Simulation summary

With HSE06, we obtain for monoclinic ordered Ag₂CdSi₀.₅Ge₀.₅S₄ (space group No. 6) (-2% biaxial strain in the (001) plane) a longest distance from Si to its first shell of neighbours of 2.135 Å and a strain normal to the (001) plane of 2.250 %.
With optB88-vdW, we obtain for tetragonal Mn₂Pt₃ (space group No. 139) (remark: not the ground state) a net magnetic moment of 1.74 μB/atom.
With MACE-MPA-0 (machine-learned potential), we obtain for MgZn3Hg2S6 (space group P1) a bulk modulus of 61 GPa.
With r²SCAN+D3(BJ)-ATM, we obtain for tetragonal Sr₅Cu (space group No. 123) a calculated band gap of 0.00 eV.
With PET-MAD-S 1.6 (machine-learned potential), we obtain for RbKP6 (space group P4/mcc) a transverse speed of sound in a polycrystal of 1.769 km/s and an elastic Debye temperature of 182.2 K.
Calculations on Hf3PtS2Se6 (space group P2/m) (-0.5% uniaxial strain along [010]) with HSE06+D3 yield a calculated smallest direct gap of 0.905 eV, an energy relative to the unstrained cell of 0.278 meV/atom and a uniaxial stress, positive in tension of -0.680 GPa.
With HSE06, we obtain for monoclinic VMo₂S₄ (space group No. 12) (remark: doubtful: it includes the strain energy of another functional's geometry) a formation energy of -0.99 eV/atom.
Calculations on rhombohedral Y₃ScO₆ (space group No. 146) (+1.6% uniaxial strain along [0001]) with HSE06 (remark: doubtful) yield a mean electron effective mass of 0.60 m_e.
With LDA, we obtain for tetragonal ordered Ba₀.₅Sr₀.₅Co₂P₄ (space group No. 123) (+3% biaxial strain in the (001) plane, other dimensions held) (remark: doubtful) an energy relative to the unstrained cell of 24.90 meV/atom.
With r²SCAN+D3(BJ), we obtain for triclinic C₄H₆O₂S₂ (space group No. 2) a volume of 10.5 Å³/atom. Experiment gives it a volume of 10.92 Å³/atom (153 K, diffraction).
Calculations on SnPt2S2Se4 (space group P3m1) (+1.2% uniaxial strain along [1-100]) with rev-vdW-DF2 yield a density of states within about 0.2 eV of the Fermi level of 0.151 states/eV per atom, an energy relative to the unstrained cell of 1.020 meV/atom and a uniaxial stress, positive in tension of 1.272 GPa.
With PBEsol, we obtain for monoclinic MnNi₁₀ (space group No. 12) a volume of 10.5 Å³/atom.